First-principles data

Calculations on NaMg₂GaO₄ (I4̄2m, no. 121) with DFT-HSE06 yield an effective mass of electrons of 0.36 mₑ. Calculations on ZnSnTeO6 (P312) (on the lattice of CdSnTeO6) with SCAN+rVV10 yield a theoretical band-gap energy of 1.51 eV. Calculations on As₂OSeS (P1, no. 1) with SevenNet-0+D3(BJ) (machine-learned potential) (remark: doubtful: the cell and its end members may not have kept one structure) yield a formation energy referenced to the P1 phases of As₂OS₂ and As₂OSe₂ of 5.183 meV atom⁻¹. Calculations on La₂Ag₂SiZn (P3m1, no. 156) with BEEF-vdW yield an average volume per atom of 24.7 Å³/atom. With GFN1-xTB (tight binding), we obtain for Pd₇In (I4/mmm, no. 139) (+1% [100] uniaxial strain) a minimum optical phonon frequency ω_min at the Γ point (imaginary modes negative) of 74.17 1/cm. Calculations on LaMnSi₂ (Cmcm, no. 63) with SevenNet-0 (machine-learned potential) yield an average volume per atom of 18.6 Å³/atom. In the lab, it shows a volume of 18.86 Å³/atom (293 K, diffraction). Calculations on In₃Ga₂P₅ (R3m, no. 160) with DFT-r2SCAN (remark: without LO-TO splitting) yield a highest-frequency Γ mode without LO–TO splitting of 375 1/cm. Calculations on Ni2In3 (P-3m1) with DFT-r2SCAN yield a resistivity ρ at 300 K of 7.1 μΩ cm.